{"formula": "intermetallic Pd2AgCd", "sg": "I4/mmm", "xc": "isotropic Eliashberg theory in PBEsol", "superconducting temperature by isotropic Eliashberg theory [K]": 0.0}
{"formula": "Tm2Ir5B4", "sg": "Fmmm", "xc": "r2SCAN, at 300 K with vibrations", "volume at 300 K with vibrations by r2SCAN [Å³ per atom]": 13.64}
{"formula": "lutetium nitride Lu4N3", "sg": "Pm-3m", "xc": "r2SCAN, for the best-conducting or the mean polarisation", "energy of the lowest plasmon for the best-conducting or the mean polarisation [eV]": 16.86}
{"formula": "thorium zirconium hydride Th2ZrH6", "sg": "P-62m", "xc": "DFT (r2SCAN)", "energy of formation [eV/atom]": -0.39}
{"formula": "AuAlS3", "sg": "Pmma", "xc": "HSE06+D3", "calculated band gap [eV]": 0.96}
{"formula": "lithium calcium arsenide Li4CaAs2", "sg": "P6_3/mmc", "case": "temperature: 600, doping: 20", "xc": "r2SCAN with spin-orbit coupling", "conductivity mass with 10²⁰ electrons per cm³ at 600 K [mₑ]": 0.73, "peak power factor with electrons at 600 K for 10 fs [μW/(cm K²)]": 34.0, "peak power factor with electrons at 600 K for 10 fs along the best axis [μW/(cm K²)]": 53.4, "conductivity mass with 10²⁰ holes per cm³ at 600 K [mₑ]": 0.87, "peak power factor with holes at 600 K for 10 fs [μW/(cm K²)]": 15.4, "peak power factor with holes at 600 K for 10 fs along the best axis [μW/(cm K²)]": 19.0}
{"formula": "silver gold telluride AgAuTe2", "sg": "P-3m1", "xc": "r2SCAN+rVV10", "energy of formation [eV/atom]": 0.05}
{"formula": "intermetallic TaOs", "sg": "Cmmm", "xc": "DFT (r2SCAN)", "volume [Å³/atom]": 16.0}
{"formula": "Ni3MnO4", "sg": "Cmmm", "xc": "hybrid DFT (HSE06)", "volume [Å³/atom]": 9.5}
{"formula": "GeS2", "sg": "Pmc21", "xc": "r2SCAN+rVV10 with independent particles and HSE06's gap, at 589 nm", "birefringence at 589 nm, if that lies below the direct gap": 0.094, "refractive index at 589 nm, if that lies below the direct gap": 2.50}
{"formula": "lithium zinc oxide Li4Zn3O5", "sg": "C2", "xc": "hybrid DFT (HSE06)", "calculated least direct gap [eV]": 3.86, "density [g/cm³]": 4.17, "energy above competing phases [meV/atom]": 40}
{"formula": "TiGe2", "sg": "Cmcm", "xc": "DFT-PBEsol", "phonon-limited resistivity at 300 K [μΩ cm]": 24.4, "expt.": "TiGe2 (Fddd): resistivity 20 μΩ cm"}
{"formula": "SnSiO4", "sg": "I4_1/a", "xc": "r2SCAN, averaged at 300 K", "mean hole mass [mₑ]": 3.43}
{"formula": "arsenic triselenide (As2Se3)", "sg": "R-3m", "xc": "r2SCAN+rVV10", "volume [Å³/atom]": 23.1, "expt.": "As2Se3 (P21/c): volume 25.93 Å³/atom (diffraction)"}
{"formula": "reidite-type hafnium silicate", "xc": "r2SCAN, of the electrons alone, at long wavelengths", "refractive index": 2.006, "birefringence": 0.013}
{"formula": "NaPtAg", "sg": "F-43m", "xc": "HSE06 with spin-orbit coupling", "band gap by HSE06 with spin-orbit coupling [eV]": 0.00, "inversion energy by HSE06 (negative if inverted) [eV]": 0.38, "topological band gap by HSE06 [eV]": 0.00}
{"formula": "HgSeO2F", "sg": "P2_1/c", "xc": "r2SCAN+rVV10", "volume [Å³/atom]": 19.4}
{"formula": "HfTiF8", "sg": "Cmmm", "xc": "r2SCAN, of the electrons alone, at long wavelengths", "birefringence": 0.052, "refractive index": 1.625}
{"formula": "Ba4ZrO6", "sg": "R-3c", "xc": "hybrid DFT (HSE06)", "calculated least direct gap [eV]": 4.58}
{"formula": "nickel antimonide Ni3Sb", "sg": "I4/mmm", "xc": "DFT-PBEsol", "phonon-limited resistivity at 300 K [μΩ cm]": 13.9}
{"formula": "orthorhombic ZnSb", "sg": "Pbca", "xc": "DFT (r2SCAN)", "calculated band gap [eV]": 0.36, "expt.": "band gap 0.53 eV (orthorhombic Pbca)"}
{"formula": "SrIn3", "sg": "Pm-3m", "xc": "r2SCAN, from the Fermi surface", "mean plasma frequency [eV]": 6.90}
{"formula": "SrAs2O6", "sg": "P-31m", "xc": "r2SCAN+rVV10", "net moment [μB/atom]": 0.00}
{"formula": "magnesium indium tin phosphide MgIn2SnP4", "sg": "P-42m", "xc": "G₀W₀@r2SCAN (with r2SCAN's spin-orbit coupling added)", "calculated least direct gap by G0W0 with spin-orbit coupling [eV]": 1.59, "calculated excess of the least direct gap over the band gap by G0W0 with spin-orbit coupling [eV]": 0.00}